DFT results

| compound | symmetry | system | theory | volume [Å³/atom] | lab value |
|---|---|---|---|---|---|
| rhombohedral AgAl4 | R-3m | -1.2% uniaxial deformation along [1-100] | HSE06 hybrid DFT | 16 | - |
| wolframite InTaO4 | P2/c | +1% biaxial strain parallel to (001) | r2SCAN meta-GGA | 12 | unstrained InTaO4 (P2/c): volume = 11.98 Å³/atom (diffraction) |
| rhombohedral Sc2SbSe | R-3m | - | DFT (PBEsol) | 22 | - |
| Pb2GeSe4 | P21/m | - | HSE06 hybrid DFT | 29 | - |
| C5H5BO4 | P21/c | -1.2% biaxial strain in the (001) plane | HSE06+D3(BJ) | 10 | unstrained C5H5BO4 (P21/c): volume = 9.85 Å³/atom (100 K, diffraction) |
| orthorhombic Ti5Co6Cu | Immm | -1.5% uniaxial deformation along [001] | MACE-MPA-0 (machine-learned potential) | 13 | - |
| SiGe | Pmma | - | DFT-LDA | 21 | - |
| rhombohedral Sc4PdCo3 | R-3m | - | r2SCAN meta-GGA | 16 | - |
| MgBeSe2 | P3m1 | - | DFT-LDA | 21 | - |
| monoclinic Ga2As2Se3Te3 | P2/m | - | r2SCAN meta-GGA | 26 | - |
| In5GaP4Sb2 | Cm | +0.8% biaxial strain in the (001) plane | PET-OMat-S (machine-learned potential) | 29 | - |
| orthorhombic AgTaNbSb3 | I212121 | - | PET-OMat-S (machine-learned potential) | 21 | - |